Computed values

theta-Al2O3 (C2/m), (100) surface, 11.6 Å film by HSE06@PBE → VBM depth below vacuum 8.31 eV
InI (Cmcm), sheet, 2 layers by PBE0@PBE → VBM depth below vacuum 5.44 eV
Al3In2GaTe3Se3, two-dimensional (2D) nanosheet by rSCAN (remark: doubtful) → VBM depth below vacuum 5.75 eV
ZrSeS, sheet by PBEsol (remark: doubtful) → VBM depth below vacuum 5.76 eV
cubic CdSe (#216), (1 1 0) facet, 10.8 Å film by LDA → VBM depth below vacuum 5.93 eV; vs experiment: CdSe (phase not stated): ionisation energy 6.62 eV (single crystal, (110) face, 1x1 surface)
rutile GeO2 (P42/mnm), (001) surface, 4.4 Å film by PBE → VBM depth below vacuum 6.94 eV
MoSSe (P-3m1), sheet, 2 layers by HSE06@PBE → VBM depth below vacuum 4.77 eV
PbSnSe2 (R-3m), (11-20) surface, 4.3 Å film by PBE → VBM depth below vacuum 4.60 eV
ordered MoS1.5Te0.5 (#8), two-dimensional (2D) nanosheet, 2 layers by LDA (remark: doubtful) → VBM depth below vacuum 6.13 eV
zinc-blende CdS (F-43m), (110) surface, 14.4 Å film by LDA → VBM depth below vacuum 6.04 eV; vs experiment: CdS (phase not stated): ionisation energy 6.7 eV (single crystal, (110) face, 1x1 surface)
ilmenite-type ZnTiO3, (0001) facet, 14.1 Å film by PBE → VBM depth below vacuum 6.33 eV
tungstenite (WS2) (#194), two-dimensional (2D) nanosheet, 2 layers by r²SCAN+rVV10 → VBM depth below vacuum 5.55 eV; vs experiment: WS2 (R3m): ionisation energy 5.74 eV (film, 1 layer)
PbSiC2 (P3m1), (11-20) surface, 6.8 Å film by PBE → VBM depth below vacuum 4.72 eV
GeSb2Te4, neutral v_Te (next to 6 Sb) in a sheet, 28-atom cell by HSE06@PBE (remark: doubtful: the step to a band edge, which was taken from another method's bands, may not hold here) → VBM depth below vacuum 4.76 eV
MgCd2Zn2Te5 (#44), (0 1 0) facet, 8.9 Å film by PBEsol → VBM depth below vacuum 5.31 eV
Li2SnN2 (#164), (11-20) facet, 8.1 Å film by PBE+D3(BJ) → VBM depth below vacuum 4.27 eV
InAlO3 (#160), (11-20) facet, 9.8 Å film by HSEsol → VBM depth below vacuum 6.73 eV
ordered InAs0.8Sb0.2 (#119), (1 0 0) facet, 6.6 Å film by r2SCAN → VBM depth below vacuum 4.88 eV
HfSSe (#12), two-dimensional (2D) nanosheet, 1 layer by r²SCAN+D3(BJ) → VBM depth below vacuum 6.12 eV
Si (#12), (0 0 1) facet, 11.1 Å film, hydrogen-capped by LDA → VBM depth below vacuum 4.96 eV
KVSe2 (#15), (0 0 1) facet, 5.2 Å film by optB88-vdW → VBM depth below vacuum 4.25 eV
ordered Mg0.2Zn0.8S (#44), (1 0 0) facet, 5.7 Å film by HSE06@PBE → VBM depth below vacuum 6.85 eV
RuIn3 (#136), (0 0 1) facet, 3.6 Å film by PBE → VBM depth below vacuum 4.00 eV
ordered SnS1.5Se0.5 (#12), two-dimensional (2D) nanosheet, 2 layers by r2SCAN → VBM depth below vacuum 6.58 eV